Computed values

According to Stillinger-Weber (force field), CdZnSSe in P3m1 (+1.2% biaxial strain in the (0001) plane) has a cell volume per atom of 24.2 Å³/atom.
According to r2SCAN, B2 ScPt in Pm-3m, No. 221 has a second-order elastic constant C44 of 55.30 GPa, a Poisson's ratio from the Hill-averaged bulk and shear moduli of 0.366, a polycrystalline longitudinal sound velocity of 4.345 km/s, a vt (polycrystal) of 1.998 km/s and a θD from the mean sound velocity of 256.8 K. Experimentally, ScPt (Pm-3m) has a Debye temperature of 227 K (CsCl type, calorimetric, extrapolated to 0 K).
According to PBEsol, LiFe2ZnAs2 in Pmma, No. 51 has a calculated Eg of 0.00 eV.
At the PET-OMAD-S (machine-learned potential) level, In2GaP3 in Imm2 (-0.8% uniaxial strain along [010]) shows a min. optical phonon freq. at Γ (imag. as negative) of 63.85 1/cm.
According to PBE, NbN (niobium mononitride) in P6_3mc, No. 186 has a density of states N(E) averaged over approximately EF ± 0.2 eV of 0.295 states/eV per atom and a ⟨vF⟩ of 3.216 10⁵ m/s.
According to PBE, TaNb2 in Fmmm, No. 69 (-2.4% equibiaxial strain in (001)) has a cell volume per atom of 17.9 Å³/atom.
According to PBE, HfZrCrN3 in Imm2, No. 44 (4 GPa) (remark: doubtful) has a density of states N(E) averaged over approximately EF ± 0.2 eV of 0.419 states/eV per atom.
At the PBE level, W7Mo in C2/m (+1% biaxial strain in the (001) plane) shows a density of states N(E) averaged over approximately EF ± 0.2 eV of 0.497 states/eV per atom, a strain energy per atom of 4.805 meV/atom and an average of the two in-plane principal stresses (tension taken as positive) of 5.032 GPa.
At the PBEsol level, BaCaTi2O6 in P4/mmm (-1.5% biaxial strain in the (001) plane) shows a calculated Eg of 1.77 eV.
At the PBE+SOC level, a two-dimensional (2D) nanosheet of CaHBr (calcium hydride bromide) shows a valence band maximum below the vacuum level of 6.77 eV.
According to LAK, ordered In0.5Ga1.5O3 in Cm, No. 8 has an effective mass of electrons of 0.23 m_0.
At the PET-OMAD-S (machine-learned potential) level, ordered Al0.25Ga0.75P in P-43m, No. 215 (-3% equibiaxial strain in (001)) shows a cell volume per atom of 19.6 Å³/atom.
At the PET-OMAD-S (machine-learned potential) level, ordered Zr0.5Ti0.5Si in Pmn2_1, No. 31 (under uniaxial strain of -1.5% in the [010] direction) shows a cell volume per atom of 15.8 Å³/atom.
At the PBEsol level, HfTaVSi6 in P2 shows a cell volume per atom of 14.3 Å³/atom.
At the r2SCAN level, Mn2AlGa2 in Cmmm (remark: doubtful: it includes the strain energy of another functional's geometry) shows an E_f of -0.14 eV per atom.
According to PBE, Pd in Fm-3m has a cell volume per atom of 15.5 Å³/atom. Measurements on it find a volume of 14.71 Å³/atom (diffraction).
At the PBEsol level, TiTa in Cmmm, No. 65 (under uniaxial strain of -2.4% in the [100] direction) shows a total density of states (TDOS) at EF of 1.648 states/eV per atom, a ⟨vF⟩ of 3.804 10⁵ m/s, a strain energy per atom of 2.429 meV/atom and a uniaxial tensile stress (negative in compression) of -2.097 GPa.
According to PBE+U, Na3Cr2CoO6 in C2/m, No. 12 has a cell volume per atom of 10.4 Å³/atom.
At the GW (G0W0 from PBE) level, MgYGaSnN4 in Pm, No. 6 shows a calculated lowest direct band-gap energy E_dir of 1.716 eV.
According to PBEsol, Nb3CrC2 in Cm, No. 8 has a density of states N(E) averaged over approximately EF ± 0.2 eV of 0.585 states/eV per atom.
According to GLLB-SC, SnSi5C6 in P3m1 (+2.4% biaxial strain in the (0001) plane) has a hole effective mass (harmonic mean over directions) of 0.712 m_0.
According to r2SCAN, Zn4GeSiO8 in I-4, No. 82 (under uniaxial strain of +1% in the [110] direction) has an effective mass of electrons of 0.32 m_0.
According to PET-MAD-S 1.6 (machine-learned potential), AgTe in F-43m (on the lattice of AgSe) has a second-order elastic constant C11 of 117.6 GPa, a second-order elastic constant C12 of 129.3 GPa and a second-order elastic constant C44 of -9.20 GPa.
According to PBE+D3(BJ), Pt2SSe2Te in Pm, No. 6 has a density of states N(E) averaged over approximately EF ± 0.2 eV of 0.260 states/eV per atom.
At the PBEsol level, C14 NbCo2 in P63/mmc shows a net spin moment of 0.26 Bohr magnetons per atom.
According to SCAN, MgAgAs-type ScAuSn has an E_f of -1.06 eV per atom.
According to PBE+D3(BJ), WMo3S7Se in P3m1, No. 156 has an a-axis length of 3.165 Å, a c-axis length of 24.33 Å, a mass density of 6.099 g/cm3 and a mean nearest-neighbour distance of 2.412 Å.
At the PBE0 level, ordered Ge0.125Si0.875 in Amm2, No. 38 (+0.5% equibiaxial strain in (100)) shows a calculated Eg of 1.77 eV.
At the PBEsol level, orthorhombic barium orthosilicate in Pnma, No. 62 shows a distance from barium to the furthest atom in its first coordination sphere of 2.843 Å.
According to PBE+D4, hexagonal cadmium(II) sulfide has a calculated Eg of 1.17 eV. In experiments on CdS (P63mc), the band gap is 2.42 eV (bulk).
At the WC level, SrLaPd4As4 in C2/m shows a calculated Eg of 0.00 eV.
According to PBEsol, hcp thulium (under uniaxial strain of -1% in the [11-20] direction) has a net spin moment of 1.10 Bohr magnetons per atom. Experimentally, unstrained Tm (P63/mmc) has a saturation moment per atom of 7.14 μB.